First-principles data

Crystal, Space group, System, Theory, Computed VBM–CBM gap [eV], experimental value
CaPb2SnTe4, P2/m, -, DD-r²SCANH, 0.93, -
tetragonal MnAl2Te4, "I-42m, tetragonal", applied [001]–[110] shear of +2.25%, evGW0@r²SCAN, 2.57, -
cubic VCoSi, "F-43m, cubic", -, HSE06, 1.52, -
orthorhombic Ba2Bi3, "Immm, orthorhombic", (001) plane strained biaxially by +2%, HSE06, 0.00, "unstrained Ba2Bi3 (Immm): band gap = 0 eV (a metal, no gap)"
rhombohedral NaSnSb, "R3m, rhombohedral", -, HSE12s, 0.16, -
tetragonal CdZnSnSe4, "I-4, tetragonal", -, HSE06, 1.79, -
AgAlSiSe4, I-4, -, HISS, 3.36, -
rhombohedral ordered InAs0.75Sb0.25, "R3m, rhombohedral", (0001) plane strained biaxially by -1%, PBEsol, 0.00, -